DFT results

Q: What does r2SCAN give for D024 HfPt$_3$ (P6$_3$/mmc)?
A: The atomic volume is 16 Å3/atom.
In experiments on HfPt3 (P63/mmc), the volume is 15.83 Å³/atom (diffraction).

Task: estimate the r2SCAN result for FeTa$_3$S$_6$ (P6$_3$22) (remark: the magnetic order is undecided).
Answer: net magnetization 0.3 μB/atom

Q: What does r²SCAN+U give for iron oxyfluoride (FeOF) (Pbca)?
A: The crystal density is 4.42 g/cm³ and the energy above the convex hull of competing phases is -1 meV/atom.
Measurements on FeOF (rutile, P42/mnm) find a density of 4.56 g/cm³ (X-ray density, X-ray cell).

Q: What does r2SCAN give for double perovskite Ba$_2$FeWO$_6$ (Fm$\bar{3}$m)?
A: The atomic volume is 13 Å3/atom.
Measurements on it find a volume of 13.46 Å³/atom (diffraction).

Task: estimate the r²SCAN+U result for vanadyl molybdate (VMoO$_5$) (P4/nmm).
Answer: crystal density 3.90 g/cm³ and energy above the convex hull of competing phases -5 meV/atom

Q: What does r2SCAN give for Ta$_2$MnCo$_3$Ir$_2$ (Fmmm)?
A: The atomic volume is 13 Å3/atom.

Q: What does HSE06 give for CsZn3ScTe5 (cesium zinc scandium telluride) (R3m)?
A: The calculated bandgap energy is 1.6 eV.

Task: estimate the r2SCAN result for defect chalcopyrite cobalt thiogallate.
Answer: crystal density 3.75 g/cm³, energy above the convex hull of competing phases -17 meV/atom and cohesive energy 3.92 eV per atom

Task: estimate the HSEsol result for LiAlPo$_2$ (I$\bar{4}$2d).
Answer: atomic volume 32 Å3/atom

Q: What does DD-r²SCANH with spin-orbit coupling give for cesium hexafluorohafnate (Cs$_2$HfF$_6$) (Fm$\bar{3}$m)?
A: The calculated bandgap energy is 13.1 eV.

Task: estimate the r2SCAN result for Co2BeSi (P4/mmm).
Answer: atomic volume 9 Å3/atom

Q: What does r2SCAN give for HgPt$_3$S$_4$ (P2/m)?
A: The net magnetization is 0.0 μB/atom.

Q: What does r2SCAN give for Cs$_2$MnCrS$_4$ (C2)?
A: The highest magnetic moment on any atom is 3.93 Bohr magnetons, the magnetization is 0.14 T and the lowest energy among non-FM spin configurations, referenced to FM is -70 meV per magnetic atom.

Q: What does r2SCAN give for zircon-type LuCrO$_4$?
A: The formation energy is -2.8 eV per atom.

Task: estimate the r²SCAN+U+rVV10 result for Sr$_2$CrO$_3$ (Immm).
Answer: highest magnetic moment on any atom 2.77 Bohr magnetons, magnetization 0.00 T and lowest energy among non-FM spin configurations, referenced to FM -223 meV per magnetic atom

Task: estimate the r2SCAN result for NaMn$_4$O$_8$ (C2/m).
Answer: atomic volume 10 Å3/atom

Q: What does PBE give for SrHgGe (P6$_3$mc)?
A: The net magnetization is 0.0 μB/atom.

Q: What does r2SCAN give for EuPdGa (Pnma)?
A: The bulk modulus B is 74 GPa.

Q: What does HSE06 give for quartz-type aluminium arsenate?
A: The calculated minimum direct band gap is 6.35 eV.

Q: What does r2SCAN give for Na$_2$MgFeF$_6$ (C2/m) (remark: the magnetic order is undecided)?
A: The highest magnetic moment on any atom is 3.44 Bohr magnetons, the magnetization is 0.41 T and the lowest energy among non-FM spin configurations, referenced to FM is 0.0 meV per magnetic atom.

Q: What does r²SCAN+U give for gamma-manganese(III) oxyhydroxide (P2$_1$/c)?
A: The atomic volume is 9 Å3/atom.
Experimentally, MnO(OH) (P21/c) has a volume of 8.45 Å³/atom (diffraction).

Q: What does r²SCAN+rVV10 give for Li2TlMgBr6 (P-1)?
A: The crystal density is 4.50 g/cm³, the energy above the convex hull of competing phases is 73 meV/atom and the cohesive energy is 2.98 eV per atom.

Task: estimate the PBEsol result for CaMg9O10 (Pmmm).
Answer: calculated bandgap energy 4.3 eV

Q: What does PBE give for Hf3Ta3Ge2Si (P4/nmm)?
A: The net magnetization is 0.0 μB/atom.